Simulation summary

Q: What does r2SCAN+rVV10 give for Co₆AlP₄ in P6̄m2, no. 187?
A: The formation enthalpy is -0.5 eV per atom.

Task: estimate the DFT (PBEsol) result for antiperovskite Sr3PbO in Pm-3m (+1% biaxial strain in the (110) plane).
Answer: elastic strain energy 1.714 meV/atom and average in-plane normal stress (+ tensile, − compressive) 1.031 GPa

Task: estimate the r2SCAN meta-GGA result for GaFe₃ in Immm, no. 71 ([010] axis strained by +2%, remaining dimensions unchanged).
Answer: electronic density of states near the Fermi level (within about 0.2 eV) 0.487 states/eV per atom, mean Fermi velocity ⟨v_F⟩ 4.680 10⁵ m/s, spin polarisation near the Fermi level -35.58 %, highest spin moment of any atom 2.751 μ_B, elastic strain energy 4.532 meV/atom and uniaxial tensile stress (negative in compression) 5.725 GPa
Measurements on unstrained GaFe3 (Fm-3m) find an ordered moment of 1.5 μB (for Fe, 298 K, site A).

Task: estimate the r2SCAN meta-GGA result for Ca₃Al₃Si₂TaO₁₄ in P321, no. 150 (remark: doubtful).
Answer: electron effective mass 2.23 m_e

Q: What does PET-OMat-S (machine-learned potential) give for rock salt GaTe in Fm3̄m, no. 225?
A: The average volume per atom is 26 A^3/atom.
In experiments on GaTe (C2/m), the volume is 29.94 Å³/atom (diffraction).

Task: estimate the DFT-LDA result for Y2AsN in P4/mmm (at 2.5 GPa).
Answer: average volume per atom 18 A^3/atom

Task: estimate the r2SCAN-L result for BaSrF2 in R-3m (+3% biaxial strain in the (0001) plane).
Answer: average volume per atom 29 A^3/atom

Q: What does r2SCAN meta-GGA give for CoRhSrP₂ in I4̄m2, no. 119?
A: The volumetric mass density is 5.934 g/cm³, the average nearest-neighbor distance is 2.467 Å, the unit-cell edge length a is 3.815 Å, the c-axis lattice parameter is 11.97 Å and the mean Sr-site bond distance (CN = 16) is 3.381 Å.